Simulation summary

formula & space group & case & functional & result & lab value \\
\hline
L12 TiPd3 & Pm-3m, #221 & -1.6% uniaxial strain along [001] & PBEsol & volume 14.4 A^3/atom & unstrained TiPd3 (Pm-3m): volume 13.94 Å³/atom (diffraction) \\
wurtzite boron monophosphide & - & at 8 GPa & GFN1-xTB (tight binding) & theoretical Eg 2.58 eV & BP (F-43m) at ambient pressure: band gap 2.0 eV (300 K) \\
zinc-blende CdTe & F-43m & at 3 GPa & PBE0 & theoretical direct gap Eg,dir 2.394 eV & CdTe (cubic, F-43m) at ambient pressure: band gap 1.45 eV \\
NiAs-type VP & P63/mmc & - & PBEsol & bulk modulus B 187 GPa & - \\